r2SCAN meta-GGA predicts that La<sub>2</sub>W<sub>3</sub>O<sub>12</sub> (lanthanum(III) tungstate) in Pbcn has a static dielectric constant κ of 7.
DFT (PBEsol) gives SrAu in Pm-3m an average volume per atom of 27 Å^3/atom. Experiment gives SrAu (P21/m) a volume of 29.10 Å³/atom (diffraction).
r²SCAN+D4 predicts that Nb2CSe2 in P-3m1 has a theoretical density of 6.74 g cm⁻³ and a total DOS at the Fermi energy of 0.20 per eV per atom.
HSE06 hybrid DFT gives MgAl<sub>2</sub>As<sub>2</sub>Se<sub>2</sub>S<sub>2</sub> in P-3m1 a calculated VBM–CBM gap of 1.6 eV.
rev-vdW-DF2 predicts that HCN in Imm2 has a calculated direct gap E<sub>g</sub>^dir of 6.77 eV.
r2SCAN meta-GGA gives NaSrP in P4/nmm a total magnetic moment per atom of 0.0 μB per atom.
r2SCAN meta-GGA predicts that LiCoGe in P4/nmm has a theoretical density of 5.25 g cm⁻³, an energy above the convex hull of competing phases of -2 meV per atom, a cohesive energy E<sub>c</sub> of 3.62 eV atom⁻¹ and a total DOS at the Fermi energy of 0.28 per eV per atom.
r2SCAN meta-GGA gives SrPb<sub>4</sub>(PO<sub>4</sub>)<sub>3</sub>(OH) in P6<sub>3</sub> a theoretical density of 6.43 g cm⁻³, an energy above the convex hull of competing phases of -7 meV per atom and a cohesive energy E<sub>c</sub> of 5.03 eV atom⁻¹.
r2SCAN meta-GGA predicts that NbMoS<sub>3</sub> in P2<sub>1</sub>/m has a theoretical density of 5.45 g cm⁻³, an energy above the convex hull of competing phases of 96 meV per atom, a cohesive energy E<sub>c</sub> of 5.20 eV atom⁻¹ and a total DOS at the Fermi energy of 0.39 per eV per atom.
the Bethe-Salpeter equation (on r²SCAN's bands) predicts that Cs<sub>2</sub>CdCl<sub>2</sub>F<sub>2</sub> in I4/mmm has a total oscillator strength of the lowest bright exciton of 1.11 per nm³, an exciton singlet–triplet splitting of 421.2 meV, a lowest bright exciton oscillator strength for optimally polarised light of 1.7 per nm³, a BSE-calculated electron–hole binding energy of the lowest-lying spin-singlet exciton of 1.058 eV, a first bright exciton energy above S<sub>1</sub> of 54 meV and an energy difference ΔE between the first non-dark singlet state and the lowest singlet state of 54 meV.
r²SCAN+rVV10, from the Fermi surface gives ordered Ta<sub>0.5</sub>Nb<sub>0.5</sub>Te<sub>3</sub> in Pm a mean plasma energy ħω_p of 3.17 eV.
r2SCAN meta-GGA predicts that paraelectric SbSI in Pnma has a calculated Kane energy parameter of the lowest vertical band-to-band transition of 0.30 eV.
r2SCAN meta-GGA predicts that AuGe<sub>2</sub>Te<sub>3</sub> in P-3m1 has a theoretical density of 7.95 g cm⁻³, a cohesive energy E<sub>c</sub> of 2.99 eV atom⁻¹ and a total DOS at the Fermi energy of 0.345 per eV per atom.
r²SCAN+D4 predicts that YSeF in Cmcm has an average volume per atom of 21 Å^3/atom. When YSeF (Pnma) is measured, the volume is 21.28 Å³/atom (diffraction).
r²SCAN+rVV10 predicts that RbAlCl4 in Fddd has a ΔE<sub>f</sub> of -2.1 eV atom⁻¹.
HSE06 hybrid DFT gives Ba<sub>2</sub>ZnAs<sub>2</sub> in Ibam a calculated direct gap E<sub>g</sub>^dir of 1.35 eV.